Simulation summary

[DFT-PBEsol] Cd3 Mg1 Te5 Zn1 (No. 160): bulk modulus K = 41 GPa
[DFT-PBEsol] Ge4 Nb1 V1 (No. 12): bulk modulus K = 151 GPa
[rMS-RPBEl] Al3 As1 Bi3 In1 (No. 160): calculated band-gap energy = 0.0 eV
[SCAN+rVV10] RbKO2 (C2/c): calculated band-gap energy = 2.7 eV
[DFT (LDA)] Cd2 Hg1 Se2 Te1 (No. 156): calculated band-gap energy = 0.0 eV
[AM05] Al2 Ga3 N5 (No. 119), at 6 gigapascals: calculated smallest direct gap = 2.596 eV [experimental value: Al0.4Ga0.6N (alloy, wurtzite, P63mc): band gap 4.22 eV (film, 295 K, optical transmission)]
[DFT-r2SCAN] stannic oxide (No. 61): crystallographic density Dx = 7.627 g/cm3, average nearest-neighbor distance = 2.072 Å, unit-cell edge length a = 5.081 Å, cell parameter along the b axis = 10.00 Å, length of lattice vector c = 5.164 Å, average distance between Sn and its 7 nearest neighbours = 2.141 Å [experimental value: SnO2 (P42/mnm): density 7 g/cm³ (288 to 298 K)]
[PET-OMAD-S (machine-learned potential)] Al1 Ir1 Rh1 Ta1 (No. 119): bulk modulus K = 244 GPa